- hexagonal Pt3Ag (P-6m2, no. 187): PET-MAD-S 1.6 (machine-learned potential) formation enthalpy 0.00 eV/atom
- chalcopyrite GaAlN2, biaxial ε_∥ = -1.5%, (001) plane: GGA-PBEsol lowest zone-centre optic mode frequency (negative when imaginary) 209.8 cm⁻¹, mean phonon thermal conductivity κ_ph at a temperature of 300 K 100.4 W/mK, κ_L (⊥ c, 300 K) 97.47 W/mK, κ_L,c(300 K) 106.3 W/mK, isotropic average of the lattice thermal conductivity tensor at room temperature in the absence of isotopic disorder 106.0 W/mK
- rhombohedral YbOCl (R-3m, no. 166): r2SCAN+D3(BJ) volume per atom 18.3 Å^3/atom
- tetragonal GaAl2N3 (I4/mmm, no. 139), biaxial ε_∥ = +1.6%, (001) plane: DFT-LDA strain-induced change in total energy 6.184 meV atom⁻¹, average in-plane normal stress (+ tensile, − compressive) 6.973 GPa
- orthorhombic GaAl2P3 (C222_1, no. 20): HSE calculated direct band gap 2.299 eV
- tetragonal AgCuGa2Se4 (I-42m, no. 121): PET-MAD-S 1.6+D3(BJ) (machine-learned potential) Voigt–Reuss–Hill shear modulus 21.33 GPa, E_Hill 57.50 GPa, elastic tensor component C11 78.06 GPa, elastic tensor component C12 53.55 GPa, elastic tensor component C13 54.52 GPa, elastic tensor component C33 85.69 GPa
- tetragonal Li4SrN2 (I4_1/amd, no. 141): PET-OMAD-S (machine-learned potential) (remark: doubtful) mean phonon thermal conductivity κ_ph at a temperature of 300 K 8.461 W/mK, κ_L (⊥ c, 300 K) 10.79 W/mK, κ_L,c(300 K) 3.813 W/mK, isotropic average of the lattice thermal conductivity tensor at room temperature in the absence of isotopic disorder 8.690 W/mK
- InGaO3 II, uniaxial strain ∥ [11-20]: -2.25%: DD-r2SCANH calculated band gap 4.41 eV; vs measured: unstrained InGaO3 (β-Ga2O3 type, C2/m): band gap = 3.3 eV (approximate)
- IrGa (P63/mmc): DFT-LDA formation enthalpy -0.13 eV/atom; vs measured: IrGa (Pm-3m): formation enthalpy = -86.6 kJ/mol (give or take 0.019, by direct synthesis calorimetry)
- rhombohedral RbAgF2 (R-3m, no. 166): vdW-DF2 formation enthalpy -2.18 eV/atom
- monoclinic SbSeBr (P2_1/m, no. 11): B3LYP calculated direct band gap 2.055 eV
- orthorhombic Cs2Li4AsSb (Pmm2, no. 25): WC formation enthalpy -0.66 eV/atom
- TaPt2Ni (I-4m2): PET-OMat-S (machine-learned potential) formation enthalpy -0.61 eV/atom
- alpha-SnS, biaxial ε_∥ = +3%, (001) plane: MACE-MPA-0 (machine-learned potential) volume per atom 26.8 Å^3/atom; vs measured: unstrained SnS (Pnma): volume = 24.19 Å³/atom (diffraction)
- tetragonal MgZn4S5 (I-4, no. 82): DFT-LDA (remark: doubtful: it includes the strain energy of another functional's geometry) formation enthalpy -1.01 eV/atom
- monoclinic KRbAl2S4 (Pm, no. 6): r2SCAN+D3(BJ) (remark: doubtful: it relaxed to a cell whose proportions differ from the given one's by over 8%) lowest zone-centre optic mode frequency (negative when imaginary) 55.30 cm⁻¹, average electronic part of the relative permittivity 3.189, directionally averaged long-wavelength refractive index 1.786